Calculations on Zr₃SSe₅ (space group P3m1) with PET-OMat-S+D3(BJ) (machine-learned potential) yield a cell volume per atom of 23.9 A^3/atom.

Calculations on Cu₂Nb (space group P6/mmm) with MACE-MPA-0 (machine-learned potential) yield a cell volume per atom of 14.0 A^3/atom.

With GFN1-xTB (tight binding), we obtain for MgPb₃Se₄ (space group R3̄m) a cell volume per atom of 24.5 A^3/atom.

Calculations on Bi₂ZnK₂Cs₂ (space group R3̄m) with HSE06 yield a cell volume per atom of 50.6 A^3/atom.

Calculations on InAlP2 (space group P-4m2) (-1.5% biaxial strain in the (100) plane) with PET-MAD-S 1.6 (machine-learned potential) yield a cell volume per atom of 22.5 A^3/atom.

With OFR2, we obtain for NbSi₃C₄ (space group R3m) a cell volume per atom of 11.4 A^3/atom.

Calculations on Ir₃CoSb₄Te₄ (space group R3) (-2.4% biaxial strain in the (0001) plane) with r2SCAN yield a cell volume per atom of 21.2 A^3/atom.

Calculations on RbNaCdTe2 (space group I-4m2) with WC yield a cell volume per atom of 33.9 A^3/atom.

Calculations on LiHfNO (space group P-6m2) with LDA yield a cell volume per atom of 11.5 A^3/atom.

With PET-MAD-S 1.6+D3(BJ) (machine-learned potential), we obtain for Cu₂SiO₃ (space group Cmc2₁) (-0.8% biaxial strain in the (100) plane) a cell volume per atom of 12.4 A^3/atom.

With LDA, we obtain for MoVN (space group P3m1) a cell volume per atom of 11.1 A^3/atom.

Calculations on rutile tin(IV) oxide (space group P4₂/mnm) (at 10 GPa) with PET-OMat-S (machine-learned potential) yield a cell volume per atom of 12.0 A^3/atom. In the lab, SnO2 (P42/mnm) at ambient pressure shows a volume of 11.91 Å³/atom (diffraction).

With LDA, we obtain for GaAlSeS (space group P3m1) (-1% biaxial strain in the (0001) plane) a cell volume per atom of 22.3 A^3/atom.

Calculations on HgBe₃S₃Se (space group P3m1) with BLYP+U yield a cell volume per atom of 18.7 A^3/atom.

Calculations on GaSc₄N₅ (space group I4/m) with r2SCAN+rVV10 yield a cell volume per atom of 11.0 A^3/atom.

With OFR2, we obtain for MoSc₂B₆ (space group P6/mmm) a cell volume per atom of 9.3 A^3/atom.